First-principles data

We ran TM on Cs2SiF2Br2Cl2 [Fmmm] and found that its calculated minimum direct band gap is 4.008 eV.
When unstrained W2B (I4/mcm) is measured, the volume is 12.26 Å³/atom (diffraction). We ran HSE06 on tungsten hemiboride (W2B) [I4/mcm] (-2.25% strain applied along the [001] axis) and found that its volume is 12.1 Å3/atom.
When SnPTe3 [R-3] is calculated with LDA, the calculated VBM–CBM gap is 0.00 eV.
We ran PBEsol on Al3BN3P [Cm] and found that its density of states N(E) averaged over approximately EF ± 0.2 eV is 0.045 states/eV per atom.
We ran r²SCAN on CmO2 [Fm-3m] (-1.5% (111) biaxial strain, out-of-plane dimension fixed) and found that its net magnetization is 2.00 μ_B/atom.
We ran r²SCAN on ZrMn6GaSn5 [P-6m2] (same cell size and shape as ZrMn6GaPb5) and found that its density of states N(E) averaged over approximately EF ± 0.4 eV is 0.564 states/eV per atom, its spin polarization near the Fermi level is -27.33 %, its Voigt–Reuss–Hill shear modulus is 38.70 GPa, its Young's modulus E in the Hill approximation is 91.60 GPa, its C11 is 100.1 GPa and its C12 is 21.12 GPa.
We ran r2SCAN+rVV10 on Pb2Sn6Se7S [Cm] (+1% isotropic strain within the (010) plane) and found that its electron effective mass m* is 0.20 m_0.
When Cs4CdZnPb2 [C2/m] is calculated with MACE-MPA-0 (machine-learned potential), the volume is 47.3 Å3/atom.
We ran evGW@r2SCAN on C8H6Se2 [P21/c] and found that its calculated VBM–CBM gap is 4.48 eV.
When Ba5SrLa2In8 [I4/mmm] is calculated with MS-B86bl (remark: doubtful: it includes the strain energy of another functional's geometry), the formation energy from the elements is -0.47 eV atom⁻¹.
We ran GAM on VPt [Pm-3m] (same cell size and shape as TiPt) and found that its R at 589 nm is 53.86 %, its index of refraction at 589 nm is 1.664, its imaginary refractive index (589 nm) is 2.707, its index of refraction at 193 nm is 1.355 and its imaginary refractive index (193 nm) is 2.077.
We ran PET-OMAD-S (machine-learned potential) on Y5SiS4 [I4/m] and found that its formation energy from the elements is -1.93 eV atom⁻¹.
When V6WCr [P4/mmm] is calculated with OFR2, the density of states N(E) averaged over approximately EF ± 0.2 eV is 1.462 states/eV per atom.
We ran PET-OMat-S+D3(BJ) (machine-learned potential) on Ga5N2P2As [C2] (C2 ordering) and found that its volume is 16.7 Å3/atom.
We ran PBEsol on Cd2Ga2O5 [R3m] (+3.6% shear deformation between [0001] and [11-20]) and found that its strain energy is 1.112 meV atom⁻¹ and its shearing stress (τ) is 0.786 GPa.
When CdHgZn3S5 [R3m] is calculated with PBEsol, the direction-averaged hole mass mh (harmonic mean) is 0.333 m_0.
When Sc6AlSn [P4/mmm] (+1.5% shear deformation between [001] and [100]) is calculated with LDA, the density of states N(E) averaged over approximately EF ± 0.2 eV is 1.697 states/eV per atom.
We ran r²SCAN on MnPtS2 [R-3m] (ferromagnetic (0001) planes stacked antiferromagnetically) and found that its density of states N(E) averaged over approximately EF ± 0.4 eV is 0.491 states/eV per atom and its maximum site-projected spin moment is 2.221 μ_B.
We ran HSE06+D3(BJ) on C12H24N2S2 [P-1] (4.5 GPa) and found that its volume is 7.1 Å3/atom.
We ran optPBE-vdW on KSc2I6 [P-31m] and found that its calculated VBM–CBM gap is 0.00 eV.
When PbTiO3 [Amm2] is calculated with WC, the electron effective mass m* is 0.81 m_0.
When Ru3Ge [Pm-3m] is calculated with r2SCAN+SOC, the net magnetization is 0.85 μ_B/atom.
We ran r²SCAN on TiMn2B4 [Immm] and found that its net magnetization is 0.66 μ_B/atom.
When RuCuO3 [R-3] is calculated with PET-OMat-S (machine-learned potential), the lowest optical-branch frequency at the BZ center (negative for an imaginary mode) is 62.91 1/cm.